Simulation summary

formula, space group, system, theory, result, measured
CoNi₃Si₈, "Cmmm, orthorhombic", -, GFN1-xTB (tight binding), atomic volume 15 Å3/atom, -
VMo₃Te₂S₆, "Pm, monoclinic", uniaxial strain ∥ [100]: -0.8%, r2SCAN, density of states within about 0.4 eV of the Fermi energy 0.344 states/eV per atom, -
Sc2Ge2Te5, P-3m1, -0.8% biaxial strain in the (0001) plane, rev-vdW-DF2, a-axis lattice constant 4.136 Å; lattice constant c 17.16 Å; theoretical density 5.705 g/cm³; average nearest-neighbor distance ⟨d_NN⟩ 2.909 Å; minimum distance from Sc to its nearest neighbors 2.837 Å; maximum distance from Sc to its first-shell neighbors 3.056 Å, -
Ru2Co2CuAl3, P2/m, -1.5% biaxial strain in the (001) plane, PBE, atomic volume 12 Å3/atom, -
In₃P₂As, "Pmm2, orthorhombic", +1% (001) biaxial strain, r2SCAN, theoretical VBM–CBM gap 0.6 eV, -
antifluorite lithia, -, -, GW (G0W0@PBEsol), theoretical VBM–CBM gap 7.3 eV, band gap = 8.0 eV
ordered InAs₀.₅Sb₀.₅, "R3m, rhombohedral", -, PBEsol, theoretical density 5.635 g/cm³; average nearest-neighbor distance ⟨d_NN⟩ 2.699 Å; a-axis lattice constant 4.461 Å; lattice constant c 43.73 Å; ⟨d⟩ from the In site to its 4 NNs 2.734 Å, -
CdZnSeTe, Pmm2, -, PBE, theoretical density 5.392 g/cm³; average nearest-neighbor distance ⟨d_NN⟩ 2.612 Å; a-axis lattice constant 4.339 Å; b-axis lattice constant 4.388 Å; lattice constant c 6.218 Å; ⟨d⟩ from the Zn site to its 4 NNs 2.604 Å, -
MnFe₂Ni₃, "C2/m, monoclinic", uniaxial strain ∥ [100]: -3%, PBEsol, magnetic moment 1.2 Bohr magnetons per atom, -
Hf₂NbTi₂C₅, "Imm2, orthorhombic", -, PBEsol, density of states within about 0.2 eV of the Fermi energy 0.221 states/eV per atom, -
Ga₃NPAs, "P3m1, trigonal", -, MACE-MPA-0 (machine-learned potential), "elastic stiffness coefficient c44 34.88 GPa; Poisson's ratio (Voigt–Reuss–Hill average) 0.311; H_V (empirical estimate) 5.167 GPa; speed of sound (longitudinal, polycrystalline) 5.063 km s⁻¹; transverse elastic wave velocity in the polycrystal 2.651 km s⁻¹; θ_D^el 332.6 K", -
ScInO3, R-3c, -, PBE, atomic volume 13 Å3/atom, -